DFT results

At the OFR2 level, O substituting for F (6-fold site) in Cs2NaAuF6 [I4/mmm] (1 in 18) shows a calculated widest gap near the Fermi level of 2.444 eV and a calculated gap between filled and empty levels of 0.751 eV. At the HSE06 level, a Te dopant on a S site (Te_S) (4-fold site) in silver thioaluminate [P3m1] (x_Te = 5.56%) shows a calculated widest gap near the Fermi level of 2.371 eV and a calculated gap between filled and empty levels of 2.371 eV. When undoped AgAlS2 (I-42d) is measured, the band gap is 3.13 eV (single crystal, room-temperature gap). At the LAK level, AuSbOS [P21] shows a calculated widest gap near the Fermi level of 1.903 eV and a calculated gap between filled and empty levels of 1.903 eV. At the PBEsol level, Cd6Pb2Se5Te3 [P1] shows a calculated widest gap near the Fermi level of 0.721 eV and a calculated gap between filled and empty levels of 0.721 eV. At the r2SCAN level, a neutral Ti-site vacancy (V_Ti) in WTiK2N4 [I-4] (40-atom simulation cell) shows a calculated widest gap near the Fermi level of 1.712 eV and a calculated gap between filled and empty levels of 0.306 eV. According to PBEsol, a neutral S-site vacancy (V_S) (next to 1 Be and 3 Zn) in Zn3Be2S3Se2 [R3m] (40-atom simulation cell) has a calculated widest gap near the Fermi level of 0.928 eV and a calculated gap between filled and empty levels of 0.928 eV. At the HISS level, neutral antisite Sn on the Sb sublattice (Sn_Sb) in a sheet of BiSnSbTe4 (28-atom simulation cell) shows a calculated widest gap near the Fermi level of 0.774 eV, a net spin moment of the cell of 1 μB and a largest spin moment on one atom of 0.103 μB. At the r2SCAN+D3(BJ) level, a neutral Li interstitial in In2GaP2As [I-4m2] (30-atom cell) shows a calculated widest gap near the Fermi level of 0.961 eV and a calculated gap between filled and empty levels of 0.000 eV. According to HSE06@PBE, Cd3ZnSe4 [P-43m] has a calculated widest gap near the Fermi level of 1.488 eV and a calculated gap between filled and empty levels of 1.488 eV. According to BEEF-vdW, an As dopant on a Se site (As_Se) (site 2 of 3) in Pt2ZrS3Se3 [P3m1] (1 out of 12) has a calculated widest gap near the Fermi level of 0.376 eV and a calculated gap between filled and empty levels of 0.000 eV. According to HSE06, a Cd dopant on an In site (Cd_In) (next to 1 P and 3 Sb) in Ga3In3PSb5 [Cm] (1 out of 9) has a calculated widest gap near the Fermi level of 0.322 eV and a calculated gap between filled and empty levels of 0.000 eV. According to PBE0+SOC, a Se dopant on a S site (Se_S) (next to 6 Pb) in Sn2Pb3S5 [C2/m] (1 out of 15) (remark: doubtful: the cells may differ in a second way, such as a distortion that only some of them made, so their differences needn't come from the stated change) has a calculated widest gap near the Fermi level of 0.632 eV and a calculated gap between filled and empty levels of 0.632 eV. According to PBEsol, Al4GaB3P8 [Cm] has a calculated widest gap near the Fermi level of 0.568 eV and a calculated gap between filled and empty levels of 0.568 eV. According to r2SCAN+SOC, Ti3La4O12 [R-3] has a calculated widest gap near the Fermi level of 3.415 eV and a calculated gap between filled and empty levels of 3.415 eV. In experiments on Ti3La4O12 (R-3), the band gap is 3.95 eV (powder, diffuse reflectance onset). At the HSE06 level, In3Sc2YN6 [Pmm2] shows a calculated widest gap near the Fermi level of 2.344 eV and a calculated gap between filled and empty levels of 2.344 eV. According to PBEsol, Cs2GeP2 [Ibam] has a calculated widest gap near the Fermi level of 1.075 eV and a calculated gap between filled and empty levels of 1.075 eV. At the PBEsol+SOC level, a neutral P-site vacancy (V_P) (site 6 of 6) in Al2GaIn3P6 [Pm] (24-atom simulation cell) shows a calculated widest gap near the Fermi level of 0.407 eV and a calculated gap between filled and empty levels of 0.000 eV. According to r2SCAN+rVV10, a Mn dopant on a Ti site (Mn_Ti) in geikielite (magnesium titanium trioxide) (1 out of 14) has a calculated widest gap near the Fermi level of 3.070 eV and a calculated gap between filled and empty levels of 3.070 eV. When undoped MgTiO3 (geikielite, R-3) is measured, the band gap is 3.7 eV. At the HSE06 level, Al3Ga4InP8 [Pm] shows a calculated widest gap near the Fermi level of 2.269 eV and a calculated gap between filled and empty levels of 2.269 eV. According to HSE06, Ge substituting for Si in ilmenite-type ZnSiO3 [R-3] (1 in 8) has a calculated widest gap near the Fermi level of 5.703 eV and a calculated gap between filled and empty levels of 5.703 eV. According to HSE06, a neutral Se-site vacancy (V_Se) in SnHgK2Se4 [I-42m] (32-atom simulation cell) has a calculated widest gap near the Fermi level of 2.053 eV and a calculated gap between filled and empty levels of 2.053 eV. Measurements on undoped SnHgK2Se4 (tetragonal) find a band gap of 2.01 eV. According to r2SCAN, a Ge dopant on a P site (Ge_P) (site 2 of 2) in Al3PSb2 [P3m1] (1 out of 8) has a calculated widest gap near the Fermi level of 0.776 eV and a calculated gap between filled and empty levels of 0.000 eV. According to r2SCAN+D3(BJ), a neutral Cu interstitial (Cu_i) in barium pyroselenite [C2/c] (32-atom simulation cell) has a calculated widest gap near the Fermi level of 1.255 eV and a calculated gap between filled and empty levels of 1.255 eV. At the HSE06 level, a Sc dopant on a Sr site (Sc_Sr) in strontium dioxide [Cmcm] (1 out of 16) (remark: doubtful) shows a calculated widest gap near the Fermi level of 2.518 eV. According to HSE12s, an isolated sheet of AlGaS3 has a calculated widest gap near the Fermi level of 3.998 eV and a calculated gap between filled and empty levels of 3.998 eV. According to DSH, P substituting for Mg in MgAl2O4 [Cmcm] (10% P) has a calculated widest gap near the Fermi level of 4.574 eV, a calculated gap between filled and empty levels of 4.574 eV, a net spin moment of the cell of 1 μB and a largest spin moment on one atom of 0.270 μB. At the HSE06 level, Mn substituting for In (next to 1 In and 3 S) in In2Ga2SSe3 [P3m1] (1 in 8) shows a calculated widest gap near the Fermi level of 1.089 eV, a calculated gap between filled and empty levels of 0.035 eV, a net spin moment of the cell of 4 μB and a largest spin moment on one atom of 4.281 μB. According to HSE06+D3, a Se dopant on an O site (Se_O) in mercury monoxide [P3221] (1 out of 12) (remark: doubtful: two programs disagree under rev-vdW-DF2) has a calculated widest gap near the Fermi level of 2.259 eV and a calculated gap between filled and empty levels of 2.259 eV. Experimentally, undoped HgO (Pnma) has a band gap of 2.2 eV. According to B3LYP, a neutral S-site vacancy (V_S) (site 3 of 4) in ZnCdSSe [R3m] (48-atom simulation cell) has a calculated widest gap near the Fermi level of 1.909 eV and a calculated gap between filled and empty levels of 1.909 eV. When Cd0.5Zn0.5S0.5Se0.5 (wurtzite, P63mc) is measured, the band gap is 2.43 eV (film, 300 K, optical transmission). At the PBEsol level, LuCd8S9 [Cm] (close pair) shows a calculated widest gap near the Fermi level of 1.262 eV and a calculated gap between filled and empty levels of 0.000 eV. According to HSE06+D3(BJ), Pb substituting for Sn (site 2 of 3) in HfSn3S5Se3 [Pm] (1 in 9) has a calculated widest gap near the Fermi level of 1.034 eV and a calculated gap between filled and empty levels of 1.034 eV. At the HSE06 level, a Br dopant on an I site (Br_I) (next to 6 Ca) in CaSrNI [P-6m2] (1 out of 8) shows a calculated widest gap near the Fermi level of 3.057 eV and a calculated gap between filled and empty levels of 3.057 eV.